First-principles data

Formula	Symmetry	Case	Functional	Remark	Result	observed
Zr2SeS2 (013) surface	Fddd	-	r2SCAN meta-GGA	-	vacuum work function 3.88 eV	-
HfTa2C3	Immm	-	r2SCAN meta-GGA	-	mass density 13.87 g/cm³; E_compound − E_competing phases 4 meV atom⁻¹; cohesive energy of the solid 8.36 eV per atom; density of states at the Fermi energy 0.26 per eV per atom	-
YTa3N6	P21/m	(101) surface	r2SCAN meta-GGA	-	surface energy γ 0.92 J m⁻²	-
BaSrSiS4	Pnma	-	HSE06 hybrid DFT	-	computed smallest direct band-gap energy E_g,dir 4.00 eV; computed E_g (with SOC) 4.00 eV; mass density 3.61 g/cm³; E_compound − E_competing phases 34 meV atom⁻¹	-
HfPd4In3 (114) surface	I4/mmm	-	r2SCAN meta-GGA	-	vacuum work function 4.42 eV	-
SbS2	C2/m	-	rev-vdW-DF2	-	V/N 23.6 Å³ per atom	-
potassium bismuth tungstate	C2/c	-	r2SCAN meta-GGA	-	shear modulus 34 GPa; Young's modulus (Y) 90 GPa	-
RbNdS2	R-3m	-	r²SCAN+rVV10	-	V/N 29.1 Å³ per atom	volume 29.06 Å³/atom (293 K, diffraction)
AgIn2SbTe2	Cm	-	HSE06 hybrid DFT	-	V/N 34.7 Å³ per atom	-
TlHg4Se5	R3m	-	r2SCAN meta-GGA	-	mass density 7.55 g/cm³; E_compound − E_competing phases 60 meV atom⁻¹; cohesive energy of the solid 1.88 eV per atom; density of states at the Fermi energy 0.33 per eV per atom	-
V16Se15I	Cm	-	r2SCAN meta-GGA	-	shear modulus 44 GPa; Young's modulus (Y) 113 GPa	-
Tl2TiS3	C2/c	-	r²SCAN+rVV10	-	V/N 25.6 Å³ per atom	-
AgCdAlTe3	C2221	-	r2SCAN meta-GGA	-	E_f -0.48 eV per atom	-
CaLa2Te4	P2/m	-	HSE06 hybrid DFT	-	computed smallest direct band-gap energy E_g,dir 1.35 eV; computed E_g (with SOC) 1.09 eV	-
ZrTaS4	P2/m	-	optB86b-vdW	-	E_f -1.35 eV per atom	-
Ag8Al	I4/mmm	(001) surface, slab: large	r2SCAN meta-GGA	-	r2SCAN-calculated adsorption energy E_ads for H2O -0.46 eV; r2SCAN-calculated adsorption energy E_ads for NH3 -0.82 eV; adsorption energy of H2O relative to that of NH3 at the r²SCAN level 0.35 eV	-
beta-lead tellurite	-	-	DD-r²SCANH with spin-orbit coupling	-	DD-r2SCANH minimum direct gap minus fundamental gap 0.21 eV	-
Y6GaTe3S2	C2/m	-	r²SCAN+rVV10	-	mass density 5.65 g/cm³; E_compound − E_competing phases 13 meV atom⁻¹; cohesive energy of the solid 5.28 eV per atom; density of states at the Fermi energy 0.39 per eV per atom	-
SrMg6Zn3	P2_1/m	-	r²SCAN+rVV10	-	E_f -0.09 eV per atom	-
spinel ZnV2O4	-	-	r2SCAN meta-GGA	-	bulk modulus B_0 197 GPa	-
La2Al2Sn	P4/mbm	-	r2SCAN meta-GGA	-	V/N 27.2 Å³ per atom	-
ordered AgGaTe1.5S0.5	C2	-	r²SCAN+rVV10	-	mass density 5.79 g/cm³; E_compound − E_competing phases 20 meV atom⁻¹; cohesive energy of the solid 3.24 eV per atom	-
Ba2ThO4	Pbam	-	DD-r²SCANH with spin-orbit coupling	-	DD-r2SCANH minimum direct gap minus fundamental gap 0.20 eV	-
uzonite (tetraarsenic pentasulfide)	-	(110) face	r²SCAN+rVV10	-	surface energy γ 0.17 J m⁻²	-
Cu2MgGeSe4	I-42m	-	r2SCAN meta-GGA	-	computed VBM–CBM gap 0.44 eV	-
AgSn11O24	P2/m	-	r2SCAN meta-GGA	-	total magnetic moment per atom 0.00 μB/atom	-
bismuth pyrotitanate (331) surface	Fd-3m	-	r2SCAN meta-GGA	-	surface energy γ 0.70 J m⁻²	-
CaSc2S4	Pnma	-	evGW0	-	computed VBM–CBM gap 3.10 eV	-
BaAg2GeS4	I-42m	-	HSE06 hybrid DFT	-	computed VBM–CBM gap 1.70 eV	band gap 2.02 eV (powder, UV-Vis-NIR diffuse reflectance)
silicon diselenide (111) surface	Fdd2	-	band alignment in G0W0 (on r²SCAN's bands)	from the mean of two faces 0.5 eV apart	quasiparticle ionisation energy (IE) from G_0W_0 7.11 eV; depth of the G0W0 quasiparticle conduction band edge below the vacuum level 3.28 eV; CBM energy above the H⁺/H₂ redox level at pH 7 (G₀W₀) 0.75 eV; G0W0 driving force for oxygen evolution at pH 7 1.85 eV; lower of the G0W0 driving forces for HER and OER on the most stable facet at pH 7 0.75 eV	-
SrIr2Al9 (211) surface	I4_1/amd	-	r2SCAN meta-GGA	-	surface energy γ 1.12 J m⁻²	-
MnNi4Zn3	P4/mmm	-	r2SCAN meta-GGA	-	shear modulus 47 GPa; Young's modulus (Y) 128 GPa	-